DFT results

MgZn₂Cl₆ (C2/m) (on the lattice of MgMn2Cl6) was studied in r2SCAN+rVV10, where its arithmetic mean of the Voigt and Reuss shear moduli equals 11.54 GPa, its VRH-averaged elastic modulus E equals 28.92 GPa and its Poisson's ratio νH in the Hill approximation equals 0.253.
Within HSE06+D3, Hf₂Pt₂S₃Se₅ (P3m1) (-2% uniaxial strain along [1-100]) is found to have a computed smallest valence-to-conduction band gap at the same k-point of 1.661 eV, an energy relative to the unstrained structure of 4.045 meV/atom and a uniaxial stress σ (positive in tension) of -2.758 GPa.
AuAgCl₆ (P312) (at 1 GPa) was studied in ωB97X (remark: doubtful), where its computed Eg equals 5.5 eV.
La₂Pd₃CuGa₄ (P4̄m2) was studied in PET-OMAD-S (machine-learned potential) (remark: doubtful: it relaxed to a cell whose proportions differ from the given one's by over 8%), where its E_form equals -0.7 eV atom⁻¹.
SrCaSnPbTe₄ (P2/m) (+3% uniaxial strain along [010]) was studied in GLLB-SC, where its computed smallest valence-to-conduction band gap at the same k-point equals 2.095 eV.
Sb₂GaP₂As (I4mm) was studied in r2SCAN, where its calculated density equals 5.631 g cm⁻³, its mean nearest-neighbour distance equals 2.570 Å, its unit-cell parameter a equals 3.867 Å, its unit cell dimension c equals 17.75 Å and its average Sb-site bond length (6 nearest neighbors) equals 2.842 Å.
C8H10N14O4 (P-1) (-2% biaxial strain in the (001) plane) was studied in HSE06+D3, where its computed Eg equals 3.1 eV.
Pb7SnSe8 (Fm-3m) (on the lattice of Pb7SnS8) was studied in MACE-MPA-0 (machine-learned potential), where its arithmetic mean of the Voigt and Reuss shear moduli equals 23.03 GPa, its VRH-averaged elastic modulus E equals 62.49 GPa, its c11 equals 164.4 GPa, its c12 equals 26.93 GPa, its c44 equals 8.68 GPa and its Poisson's ratio νH in the Hill approximation equals 0.357.
Within PBEsol, Co₂NiPt₃ (P3m1) is found to have a calculated density of 16.11 g cm⁻³, a mean nearest-neighbour distance of 2.536 Å, a unit-cell parameter a of 2.670 Å, a unit cell dimension c of 12.72 Å and an average Pt-site bond length (12 nearest neighbors) of 2.687 Å.
Within PBEsol, Cs₄HgP₂ (R3̄m) is found to have a computed Eg of 0.8 eV.
PtPdSi (Amm2) was studied in r2SCAN, where its DOS within ~0.2 eV of EF equals 0.204 states/eV per atom.
Within r2SCAN, tetragonal copper cadmium germanium selenide (-1.2% uniaxial strain along [110]) (remark: doubtful: the gap is so narrow that the bands may be crossed or inverted) is found to have a computed Eg of 0.1 eV. In experiments on unstrained Cu2CdGeSe4 (tetragonal stannite, I-42m), the band gap is 1.2 eV (single crystal, 300 K, optical absorption).
ZrTa₂Fe₃ (P4/mmm) (+2.4% biaxial strain in the (001) plane, other dimensions held) was studied in PBEsol, where its DOS within ~0.2 eV of EF equals 0.781 states/eV per atom, its DOS spin polarization near EF equals 60.50 %, its maximum spin magnetic moment on a single atom equals 0.969 μ_B, its magnetocrystalline anisotropy energy (positive for an easy axis) equals 0.013 meV/atom, its MCA energy density (+ easy axis, − easy plane) equals 0.142 MJ/m³ and its orbital magnetic moment of the most magnetic element equals 0.029 μ_B.
Within HSEsol, Ti₃C₂Si MAX phase (+3% biaxial strain in the (10-10) plane, other dimensions held) is found to have a computed Eg of 0.0 eV. In experiments on unstrained Ti3C2Si (P63/mmc), the band gap is 0 eV (a metal, no gap).
Within r2SCAN, Sc₂CuAl₃ (P3m1) is found to have a c33 of 86.77 GPa, a c44 of 74.02 GPa, a Poisson's ratio νH in the Hill approximation of 0.204, a vL (polycrystal) of 6.713 km/s, a vt (polycrystal) of 4.091 km/s and a θD from elastic constants of 517.0 K.
Within r2SCAN, α-alane (aluminum hydride) (at 15 GPa) is found to have a computed smallest valence-to-conduction band gap at the same k-point of 4.282 eV. Experimentally, AlH3 (R-3c) at ambient pressure has an optical gap of 3.72 eV (powder, UV-vis diffuse reflectance absorption edge).
SbSe₂ (C2/m) was studied in r2SCAN+D3(BJ), where its E_form equals -0.2 eV atom⁻¹.
Al5P4As (R-3m) was studied in HSE06, where its computed Eg equals 0.0 eV.
Within PBEsol, Sc₃AlN₄ (P2₁/m) is found to have a total energy with respect to the P2/m-ordered phase of -21.71 meV/atom.
Within SevenNet-0 (machine-learned potential), TiAgGa (P6₃/mmc) (+1.5% biaxial strain in the (0001) plane) is found to have an energy relative to the unstrained structure of 4.057 meV/atom and an average in-plane normal stress (+ tensile, − compressive) of 2.502 GPa.
Ru8Si (I4/mmm) (+2.4% uniaxial strain along [110]) was studied in GFN1-xTB (tight binding), where its mean atomic volume equals 14 A^3/atom.
ruthenium tetroxide (C2/c) (-3% biaxial strain in the (100) plane, other dimensions held) was studied in rev-vdW-DF2, where its conduction-band effective mass equals 2.35 m_e.
TiMoReS6 (P3m1) (on the lattice of TiMoReSe6) was studied in LDA (remark: doubtful), where its DOS within ~0.2 eV of EF equals 0.476 states/eV per atom and its maximum spin magnetic moment on a single atom equals 0.000 μ_B.
Pb₂CuReO₆ (Fm3̄m) was studied in PBEsol, where its total magnetic moment per atom equals 0.0 μB/atom.